First-principles data

compound & symmetry & theory & mean atomic volume [Å^3/atom] & lab value \\
\hline
MgMnAu2 & Fm-3m & DFT (r2SCAN) & 16.9 & - \\
Rb2WO4 (rubidium tungstate) & C2/m, monoclinic & DFT (r2SCAN) & 20.4 & volume 20.38 Å³/atom (diffraction) \\
BiGeF5 & P2_1, monoclinic & DFT-PBE & 19.5 & - \\
NaGeB3 & Amm2, orthorhombic & DFT (r2SCAN) & 12.5 & - \\
Ag2CrO4 (silver(I) chromate) & Fd-3m, cubic & DFT (r2SCAN) & 13.0 & Ag2CrO4 (Pnma): volume 13.99 Å³/atom (diffraction) \\
VF4 (vanadium tetrafluoride) & P2_1/c, monoclinic & r2SCANh & 12.8 & volume 12.83 Å³/atom (diffraction) \\
KLi2Be3P3 & P63/mmc & DFT (r2SCAN) & 17.5 & - \\
CeRu2P2 & I4/mmm, tetragonal & DFT (r2SCAN) & 16.1 & - \\